Calculated properties

Formula, Space group, Case, Theory, Result, lab value
LiYBr4, P2/m, +1% uniaxial strain along [010], TASK, calculated minimum direct band gap 4.643 eV, -
cubic tetrabromosilane, "I-43m, No. 217", -, TASK, calculated minimum direct band gap 5.913 eV, -
trigonal GeAs4STe6, "P-3m1, No. 164", (0001) plane strained biaxially by +1.5%, HSE06, calculated minimum direct band gap 0.571 eV, -
monoclinic zinc antimonate, "C2/m, No. 12", 20 GPa, LDA, calculated minimum direct band gap 1.381 eV, "ZnSb2O6 (P42/mnm) at ambient pressure: band gap 3.31 eV (single crystal, 295 K, UV-vis absorption edge)"
ScHSSe, Cmc21, "+3% biaxial strain in the (010) plane, other dimensions held", HSEsol, calculated minimum direct band gap 2.453 eV; median of the energy distribution of optical transitions 5.959 eV, -
triclinic ordered Zr0.5Ti0.5Se3, "P-1, No. 2", cell parameters taken from ZrTiTe6, rVV10, calculated minimum direct band gap 0.769 eV, -
orthorhombic AgCNSe, "Pnnm, No. 58", (010) plane strained biaxially by +1.2%, WC, calculated minimum direct band gap 2.090 eV, -
orthorhombic perovskite yttrium orthoscandate, -, -3% [001] uniaxial strain, GW (G0W0 from r2SCAN), calculated minimum direct band gap 6.914 eV; median of the energy distribution of optical transitions 10.92 eV, -